How well do first-principles methods describe C6H8Cl2N4O8 (P21/c)?

Volume
- calculated, r2SCAN+rVV10: 9.78 Å³/atom
- experiment: 10.38 Å³/atom (223 K, diffraction)